Zr$_{6}$PtSb$_{2}$ (11$\bar{2}$1) (P$\bar{6}$2m, no. 189) by r2SCAN => surface formation energy 1.6 J m-2
Mg3N2 (Ia-3) by r2SCAN => K$_{0}$ 119 GPa
SrMg$_{2}$Sb$_{2}$ (P$\bar{3}$m1, no. 164) by r2SCAN+rVV10 => volume per atom 30 Å3/atom; vs experimental value: volume = 29.96 Å³/atom (diffraction)
NbGaGe (Cmcm) by r2SCAN => elastic shear modulus 96 GPa, Young's modulus 235 GPa